Computed values

triclinic CuFe2V3O12 (P-1)
functional: r2SCAN+U
formation energy from the elements: -1.90 eV per atom

hexagonal LaNiSb (P63/mmc)
functional: r2SCAN
formation energy from the elements: -0.97 eV per atom

LaY2Ge4 (Immm)
functional: r2SCAN
formation energy from the elements: -0.87 eV per atom

monoclinic MgTeO4 (P21/c)
functional: HSE06
formation energy from the elements: -1.62 eV per atom

rhombohedral Nd6IrO12 (R-3)
functional: r2SCAN
formation energy from the elements: -3.09 eV per atom

rutile (titanium dioxide)
functional: HSE06
formation energy from the elements: -3.18 eV per atom
expt.: formation enthalpy = -3.26 eV/atom (rutile, 298 K)

trigonal MgBe2N2 (P-3m1)
functional: r2SCAN+rVV10
formation energy from the elements: -1.26 eV per atom

chalcopyrite CaGeN2
functional: HSE06+D3
formation energy from the elements: -0.83 eV per atom

tetragonal barium peroxide (I4/mmm)
functional: r2SCAN+rVV10
formation energy from the elements: -2.17 eV per atom
expt.: formation enthalpy = -151.89 kcal/mol (298 K)

ZrCl (R-3m)
functional: r2SCAN+D4
formation energy from the elements: -1.58 eV per atom
expt.: formation enthalpy = -63 kcal/mol (single crystal, 298.15 K)

Y4InN3 (P63/mmc)
functional: r2SCAN
formation energy from the elements: -1.60 eV per atom

MoFe2B4 (Immm)
functional: r2SCAN
formation energy from the elements: -0.32 eV per atom

tetragonal Ag2InGaTe4 (I-4)
functional: r2SCAN+rVV10
formation energy from the elements: -0.31 eV per atom

kyanite (Al2SiO5)
functional: r2SCAN
formation energy from the elements: -3.21 eV per atom
expt.: formation enthalpy = -2594 kJ/mol (298 K, NIST-JANAF thermochemical tables)

orthorhombic W3Mo13 (Amm2)
functional: r2SCAN
formation energy from the elements: 0.00 eV per atom

monoclinic Na3AgSn2O6 (C2/m)
functional: r2SCANh
formation energy from the elements: -1.67 eV per atom